Ru3As2 in #6 / r²SCAN+rVV10 / mean atomic volume: 15.2 A^3/atom
Sr2MnO3 in Pmn21 / DFT-r2SCAN / crystal density: 4.94 g/cm^3 / energy above the lowest-energy combination of other phases: 73 meV atom⁻¹ / cohesive energy Ec: 5.15 eV/atom
ZrTi3Mn6Si2 in P3m1 / DFT-r2SCAN / compression modulus: 103 GPa
BaPoO3 in #161 / DFT-r2SCAN / energy above the lowest-energy combination of other phases: -45 meV atom⁻¹
CrSeS in #12 / r²SCAN+rVV10 / mean atomic volume: 19.4 A^3/atom
Ga3CuO6 in #146 / DFT-r2SCAN (remark: the magnetic order is undecided) / largest atomic magnetic moment: 1.03 Bohr magnetons / saturation magnetization: 0.24 T / magnetic energy difference ΔE = E_other − EFM (lowest-energy other order): 1 meV per magnetic atom
NbCr4Al7 in P4/mmm / DFT-r2SCAN / mean atomic volume: 14.9 A^3/atom
Rh2Mg3H12 in #146 / DFT-r2SCAN / heat of formation: -0.33 eV/atom
FeRuO4 in P2/c / r²SCAN+U / crystal density: 5.91 g/cm^3 / energy above the lowest-energy combination of other phases: -21 meV atom⁻¹
Li5Fe4Co2As6 in P4mm / PBEsol+DMFT at 600 K with a fixed double counting, paramagnetic / DMFT gap in the paramagnetic phase: 0.0 eV / DMFT mass enhancement: 2.56 / DMFT electronic specific heat coefficient per formula unit: 69.6 mJ/(mol K²) / largest unscreened (instantaneous) local moment along one axis within DMFT: 2.18 Bohr magnetons / largest screened local moment along one axis from paramagnetic DMFT: 1.33 Bohr magnetons
Cu2GeSb2S6 in C2 / DFT-HSE06 / calculated bandgap: 1.02 eV
GaAuTi2 in #59 / DFT-r2SCAN / net spin moment: 0.00 μ_B/atom
CrN2 in #187 / DFT-r2SCAN / net spin moment: 0.00 μ_B/atom
CaSnGe2Se4 in P4/mmm / r²SCAN+rVV10 / mean atomic volume: 24.3 A^3/atom
Fe3Ca2O7 in #4 / DFT-r2SCAN / crystal density: 3.88 g/cm^3 / energy above the lowest-energy combination of other phases: 63 meV atom⁻¹ / cohesive energy Ec: 5.32 eV/atom
MgTe in #129 / r²SCAN+rVV10 / mean atomic volume: 31.4 A^3/atom [lab value: MgTe (P63mc): volume 33.00 Å³/atom (diffraction)]
Sn2Ge in #166 / DFT-r2SCAN / mean atomic volume: 24.5 A^3/atom
Th3P4-type Sm3S4 / DFT-r2SCAN / heat of formation: -2.33 eV/atom
Rh4LaSi4 in #87 / DFT-r2SCAN / net spin moment: 0.00 μ_B/atom
Ir3Mn(10-14) in #166 / DFT-r2SCAN / WF: 5.14 eV
Na2KSb(101) in #59 / DFT-r2SCAN / ionization energy: 2.57 eV
Fe2NbScSiP in #129 / DFT-r2SCAN / heat of formation: -0.79 eV/atom
WZrO5 in #9 / r²SCAN+rVV10 / net spin moment: 0.00 μ_B/atom
NbSc3N4 in #164 / DFT-r2SCAN / net spin moment: 0.00 μ_B/atom